Computed values

When ordered CdSe$_{0.2}$Te$_{0.8}$ (space group R3m) (-0.8% (0001) biaxial strain) is calculated with r2SCAN+rVV10, the calculated E$_{g}$^dir is 0.825 eV. When unstrained CdSe0.2Te0.8 (alloy, F-43m) is measured, the band gap is 1.43 eV (photoluminescence).
We ran PBEsol on Sn$_{2}$CuAg (space group Pmm2) and found that its ρ$_{calc}$ is 8.146 g/cm3, its ⟨d$_{NN}$⟩ is 2.743 Å, its lattice constant a is 3.199 Å, its cell parameter along the b axis is 4.224 Å, its c is 6.169 Å and its average distance from the Sn site to its 12 nearest neighbors is 3.158 Å.
We ran SevenNet-0 (machine-learned potential) on VNbTi$_{2}$O$_{8}$ (space group Pmmm) (+2% (100) biaxial strain) and found that its volume per atom is 11.4 Å^3/atom.
When Fe$_{7}$Cr$_{5}$Y (space group Imm2) (+2% (001) biaxial strain) is calculated with PBEsol, the maximum first-shell Cr–neighbour separation r$_{max}$ is 2.651 Å and the strain perpendicular to the (001) plane is -1.406 %.
We ran PBE on MnK$_{2}$PI (space group Ima2) (ferromagnetic order) and found that its lattice constant a is 6.696 Å, its cell parameter along the b axis is 7.611 Å, its c is 13.53 Å, its ρ$_{calc}$ is 2.803 g/cm3 and its ⟨d$_{NN}$⟩ is 2.917 Å.
When ordered HgS$_{0.5}$Se$_{0.5}$ (space group P3m1) is calculated with PET-OMat-S (machine-learned potential), the volume per atom is 28.9 Å^3/atom.
When Ir$_{4}$SiPd (space group P$\bar{6}$m2) is calculated with PET-OMat-S (machine-learned potential), the volume per atom is 14.5 Å^3/atom.
When Sn$_{2}$SiGe$_{3}$ (space group Cm) (+1.5% [010] uniaxial strain) is calculated with r2SCAN, the lattice constant a is 15.61 Å, the cell parameter along the b axis is 4.232 Å, the c is 9.944 Å, the ρ$_{calc}$ is 5.090 g/cm3, the ⟨d$_{NN}$⟩ is 2.507 Å and the shortest bond length from Ge to its first coordination sphere is 2.387 Å.
We ran MACE-MPA-0 (machine-learned potential) on GaB$_{2}$As$_{2}$P (space group Amm2) (remark: doubtful: it includes the strain energy of another functional's geometry) and found that its ΔE$_{f}$ is 0.34 eV/atom.
When Sn$_{2}$NiPtZr$_{2}$ (space group R3m) is calculated with GW (G0W0@PBE), the calculated band gap E$_{g}$ is 0.97 eV.
When CSiO$_{4}$ (space group P2$_{1}$) is calculated with HSEsol, the calculated band gap E$_{g}$ is 7.96 eV.
We ran PBEsol on ordered Ge$_{0.4}$Si$_{0.6}$ (space group Cm) and found that its ΔE$_{f}$ is 0.01 eV/atom.
When zinc-blende GaAs (space group F-43m) is calculated with PBE0@PBE, the calculated E$_{g}$^dir is 1.424 eV. In experiments on GaAs (F-43m), the band gap is 1.4 eV (zincblende).
When alpha-molybdenum disilicide (space group I4/mmm) is calculated with PBE, the lowest ω$_{opt}$(Γ) (< 0 if imaginary) is 264.8 cm^-1.
When NiCo$_{5}$Ir$_{2}$ (space group C2/m) is calculated with PBEsol, the near-Fermi-level density of states (DOS, window half-width ≈ 0.2 eV) is 1.268 states/eV per atom, the spin polarization P close to the Fermi level is -29.32 % and the max. atomic spin moment m$_{s}$ is 1.760 μ_B.
We ran PBE on ZnBa$_{2}$S$_{3}$ (space group P$\bar{6}$) and found that its volume per atom is 36.4 Å^3/atom. Experimentally, ZnBa2S3 (Pnma) has a volume of 26.74 Å³/atom (diffraction).
When zincblende gallium antimonide (uniaxial strain ∥ [110]: +3%, transverse dimensions constant) is calculated with MACE-MPA-0 (machine-learned potential), the E$_{strain}$ is 7.178 meV/atom and the uniaxial stress σ (positive in tension) is 2.504 GPa.
We ran PBE on ordered InP$_{0.5}$As$_{0.5}$ (space group P$\bar{4}$m2) (under an applied pressure of 0.5 GPa) (remark: without LO-TO splitting) and found that its maximum zone-center phonon frequency (no LO-TO splitting) is 284 cm^-1.
We ran PBE on MoW$_{2}$TaS$_{8}$ (space group Pmm2) (sheared by +2.25% between the [100] and [001] axes) and found that its near-Fermi-level density of states (DOS, window half-width ≈ 0.4 eV) is 0.211 states/eV per atom.
When Ga2Al3As5 (space group R3m) is calculated with HSE06, the calculated band gap E$_{g}$ is 1.90 eV.
When ordered KTa$_{0.5}$Nb$_{0.5}$O$_{3}$ (space group Pm) (-1.5% (001) biaxial strain) is calculated with PBEsol, the calculated E$_{g}$^dir is 2.450 eV.
When MnSeO4 (space group Cmcm) is calculated with LDA+U (remark: doubtful: it includes the strain energy of another functional's geometry), the energy per atom referenced to the Pnma structure is -4.65 meV/atom.
When Ni$_{2}$CoRuSi$_{8}$ (space group P2/m) is calculated with PET-OMat-S (machine-learned potential), the modulus of rigidity (Hill average) is 39.62 GPa, the modulus of elasticity (Hill average) is 109.8 GPa, the isotropic Poisson ratio (VRH) is 0.385, the longitudinal sound velocity v$_{l}$ (polycrystalline) is 6.470 km/s, the speed of sound (shear waves, polycrystal) is 2.794 km/s and the Debye temperature from elastic wave velocities is 392.9 K.
We ran LDA on TiO2 (space group P42/nmc) (on the lattice of HfO2) and found that its lowest ω$_{opt}$(Γ) (< 0 if imaginary) is -125.5 cm^-1, its orientationally averaged electronic relative permittivity ε$_{r}$,∞ is 8.750 and its static refractive index n(0) averaged over directions is 2.958. When unstrained TiO2 (phase not stated) is measured, the refractive index is 2.5 (powder). When unstrained TiO2 (rutile, P42/mnm) is measured, the electronic permittivity is 7.33 (low temperature).